BEEF-vdW gives FeGa3 in P4_2/mnm a volume of 16.3 Å³ per atom. Experimentally, it has a volume of 16.07 Å³/atom (diffraction).
r²SCAN gives Ti2CN in Pmmn a volume of 9.8 Å³ per atom.
MACE-MPA-0+D3(BJ) (machine-learned potential) gives LiNaO4Se in F-43m a volume of 18.5 Å³ per atom.
r²SCAN predicts that AgCuTl2S4 in I-42m has a volume of 23.9 Å³ per atom.